First-principles data

Crystal & Space group & System & Method & Remark & Result & measured \\
\hline
Nb4C3N & Pm-3m & - & GGA-PBE & - & cell volume per atom 11.1 A^3/atom & - \\
rhombohedral SiGe & R3̄m, No. 166 & +0.5% (0001) biaxial strain & PET-MAD-S 1.6 (machine-learned potential) & - & softest optical mode frequency at q = 0 (negative if unstable) 80.82 cm-1 & - \\
hexagonal aluminum nitride (AlN) & P6₃/mmc, No. 194 & at a pressure of 2 GPa & rev-vdW-DF2 & - & cell volume per atom 14.3 A^3/atom & AlN (P63mc) at ambient pressure: volume = 10.43 Å³/atom (diffraction) \\
trigonal Hf₂Zr₃TiN₆ & P3m1, No. 156 & - & PET-OMAD-S (machine-learned potential) & - & enthalpy of formation -1.95 eV per atom & - \\
tetragonal C₃Si & P4̄m2, No. 115 & -2% (001) biaxial strain & GGA-PBEsol & - & lattice parameter along the a axis 2.727 Å; c lattice constant 4.131 Å; ρ_calc 3.466 g/cm3; mean nearest-neighbour distance 1.664 Å; shortest Si–neighbor distance in the first coordination shell 1.819 Å; distance from silicon to the furthest atom in its first coordination sphere 1.819 Å & - \\
L12 Ni₃Mn & - & - & r²SCAN & - & total magnetic moment per atom 1.38 μB/atom & saturation moment per atom = 1.1 μB (Cu3Au(L1_2) type, ordered, extrapolated to 0 K, highest reported value) \\
GaP & R-3m & - & LDA & - & electron band mass 0.25 mₑ & GaP (zincblende, F-43m): electron mass = 0.35 m_e (X minimum) \\
tetragonal PZT 50/50 (Pb₂ZrTiO₆) & P4/mmm, No. 123 & at a pressure of 4.5 GPa & GGA-PBEsol & - & lattice parameter along the a axis 4.022 Å; c lattice constant 7.961 Å; ρ_calc 8.376 g/cm3; mean nearest-neighbour distance 2.124 Å; shortest O–neighbor distance in the first coordination shell 1.892 Å; distance from oxygen to the furthest atom in its first coordination sphere 2.088 Å & - \\
MnFeNi6 & P4/mmm & - & r²SCAN & - & total magnetic moment per atom 1.34 μB/atom & - \\
4H-silicon carbide & - & P63mc (form 1) before relaxation & PET-OMAD-S (machine-learned potential) & - & cell volume per atom 10.4 A^3/atom & SiC (24-layer polytype, R3m): volume = 10.37 Å³/atom (diffraction) \\
tetragonal KLaSn₂O₆ & P4/mmm, No. 123 & - & GGA-PBEsol & doubtful & direction-averaged hole mass mh (harmonic mean) 1.855 mₑ & - \\
TaMoS2Se2 & - & sheet & GGA-PBE & doubtful & work function 5.57 eV & - \\
hexagonal CoPt & P6₃/mmc, No. 194 & - & EAM (force field) & - & C44 60.45 GPa; Poisson's ratio (Voigt–Reuss–Hill average) 0.371; longitudinal wave speed cL in a polycrystal 4.430 km/s; transverse elastic wave velocity in the polycrystal 2.009 km/s; Debye temperature from elastic constants 287.7 K & - \\
SrCaGaTaO6 & I-4 & +3.6% biaxial strain in the (001) plane, other dimensions held & GGA-PBEsol & - & E_strained − E_unstrained 30.95 meV per atom; average in-plane normal stress (+ tensile, − compressive) 10.95 GPa & - \\
CrGaS2Cl2 & - & sheet, on the lattice of CrGaS2Br2 & GGA-PBEsol & doubtful & electron affinity χ 5.74 eV & - \\
tetragonal Ca₂HfMnBi₄ & P4̄m2, No. 115 & biaxially strained by +1.5% in the (001) plane, cell otherwise fixed & GGA-PBEsol & - & total magnetic moment per atom 0.37 μB/atom & - \\